DFT results

Within HSE06 hybrid DFT, K2Na4I5Cl (C2/m) ([010]–[001] shear strain: +3.6%) (remark: doubtful: the differences between the cells may be largely numerical noise or rounding) is found to have a calculated band gap of 4.51 eV.
La2Sn2O7 (Fd-3m) (+2.25% shear strain between [001] and [110]) was studied in vdW-DF3-opt1, where its calculated band gap equals 2.86 eV. Experimentally, unstrained La2Sn2O7 (cubic, Fd-3m) has an optical gap of 3.93 eV (hydrothermal powder, 13 nm crystallites, from absorption edge, UV-vis diffuse reflectance).
Within GAM, Zn4CdSe5 (I4/mmm) is found to have a calculated band gap of 0.00 eV. As measured, Cd0.2Zn0.8Se (alloy, zincblende, F-43m) has a band gap of 2.37 eV (film, 300 K, spectroscopic ellipsometry).
HfV3O6 (R-3) (-0.8% biaxial strain in the (0001) plane) was studied in GGA-PBEsol, where its calculated band gap equals 1.06 eV.